{"formula": "TiGeO4", "sg": "F-43m", "case": "at 1.5 GPa", "xc": "r²SCAN", "calculated band gap [eV]": 4.94}
{"formula": "K2AgCoF6", "sg": "Fm-3m", "xc": "r²SCAN", "magnetic moment [μB/atom]": 0.32}
{"formula": "orthorhombic W3Mo4", "sg": "Fmmm", "case": "+0.8% biaxial strain in the (001) plane", "xc": "CHGNet 0.3.0 (machine-learned potential)", "energy relative to the unstrained cell [meV/atom]": 1.579, "mean in-plane stress, positive in tension [GPa]": 1.926}
{"formula": "trigonal ordered Ta0.5Nb0.5P", "sg": "P3m1", "xc": "PBEsol", "mean Fermi velocity [10⁵ m/s]": 2.032}
{"formula": "hexagonal Fe6PbCSn3", "sg": "P63/mmc", "xc": "PBE", "lattice constant a [Å]": 5.415, "lattice constant c [Å]": 13.43}
{"formula": "orthorhombic ordered Hf0.25Ti0.75O2", "sg": "C222", "case": "+3% biaxial strain in the (010) plane", "xc": "PBEsol", "volume [Å³/atom]": 12.3}
{"formula": "wurtzite indium(III) arsenide", "xc": "SevenNet-0 (machine-learned potential)", "remark": "without LO-TO splitting", "highest zone-center phonon [cm-1]": 189, "lab value": "InAs (P63mc): highest zone-centre phonon = 217.2 cm⁻¹ (nanostructure, 78 K, Raman scattering)"}
{"formula": "tetragonal perovskite potassium niobium oxide", "xc": "r²SCAN", "remark": "without LO-TO splitting", "highest zone-center phonon [cm-1]": 618, "lab value": "KNbO3 (orthorhombic perovskite, Amm2): highest zone-centre phonon = 601 cm⁻¹ (ceramic, Raman)"}
{"formula": "24R-SiC", "sg": "R3m", "case": "+0.75% uniaxial strain along [11-20]", "xc": "PBE", "volume [Å³/atom]": 10.5, "lab value": "unstrained SiC (24-layer polytype, R3m): volume = 10.37 Å³/atom (diffraction)"}
{"formula": "monoclinic W3GeSi5", "sg": "Cm", "case": "-1% biaxial strain in the (010) plane", "xc": "PBE", "remark": "doubtful", "density of states within about 0.2 eV of the Fermi level [states/eV per atom]": 0.098}
{"formula": "orthorhombic Li2VSe2", "sg": "Fmm2", "case": "-2% biaxial strain in the (001) plane", "xc": "PET-OMat-S (machine-learned potential)", "volume [Å³/atom]": 20.1}
{"formula": "monoclinic TiMo2SnTe8", "sg": "C2/m", "xc": "SevenNet-0 (machine-learned potential)", "formation energy [eV/atom]": -0.36}
{"formula": "tetragonal ordered Sn0.5Si0.5O2", "sg": "P-421m", "case": "on the lattice of SnGeO4", "xc": "r²SCAN", "bulk modulus [GPa]": 150}
{"formula": "monoclinic Sr5Mo5Si6", "sg": "Cm", "xc": "r²SCAN", "remark": "doubtful: it includes the strain energy of another functional's geometry", "formation energy [eV/atom]": 0.05}
{"formula": "zircon-type hafnium orthosilicate", "case": "+1.12% shear strain between [100] and [001]", "xc": "PBE", "energy relative to the unstrained cell [meV/atom]": 0.453, "shear stress [GPa]": 1.177}
{"formula": "C15 ZrFe2", "sg": "Fd-3m", "xc": "PBE", "density of states within about 0.2 eV of the Fermi level [states/eV per atom]": 0.819, "spin polarisation near the Fermi level [%]": -15.58, "largest spin moment on one atom [μB]": 1.786, "lab value": "ordered moment = 2.11 μB (single crystal, for Fe, 4.2 K, polarized and unpolarized neutron diffraction)"}
{"formula": "Bi3SbSe2Te4", "case": "sheet, +1.5% biaxial strain in its plane", "xc": "PBEsol", "energy relative to the unstrained cell [meV/atom]": 2.993, "mean in-plane stress, positive in tension [N/m]": 1.082}
{"formula": "Zr2N2O", "sg": "I4/mmm", "case": "at 3 GPa", "xc": "LDA", "calculated smallest direct gap [eV]": 1.907}
{"formula": "monoclinic Ta3VO10", "sg": "Pm", "xc": "vdW-DF-C09", "volume [Å³/atom]": 13.4}
{"formula": "chloromagnesite (magnesium dichloride)", "case": "+2.4% biaxial strain in the (0001) plane", "xc": "r²SCAN+D4", "energy relative to the unstrained cell [meV/atom]": 6.606, "mean in-plane stress, positive in tension [GPa]": 2.009}
{"formula": "MgZnO2", "sg": "P4/mmm", "case": "+1% uniaxial strain along [100]", "xc": "LDA (VWN)", "remark": "doubtful", "hole mass (harmonic mean over directions) [m_e]": 0.732}
{"formula": "trigonal ordered Sn0.125Si0.875C", "sg": "P3m1", "xc": "PET-OMAD-S (machine-learned potential)", "shear modulus (Hill average) [GPa]": 148.3, "Young's modulus (Hill average) [GPa]": 356.7, "elastic constant C11 [GPa]": 427.5, "elastic constant C12 [GPa]": 106.8, "elastic constant C13 [GPa]": 58.91, "elastic constant C33 [GPa]": 493.6}
{"formula": "Ca2Si", "sg": "Fm-3m", "xc": "r²SCAN+D3(BJ)", "formation energy [eV/atom]": -0.54, "lab value": "Ca2Si (Pnma): formation enthalpy = -168 kJ/mol (powder, 298 K, Knudsen effusion mass spectrometry and microbalance)"}
{"formula": "GeHf5N8", "sg": "Pm", "xc": "GLLB-SC", "remark": "doubtful", "electron effective mass [m_e]": 0.45}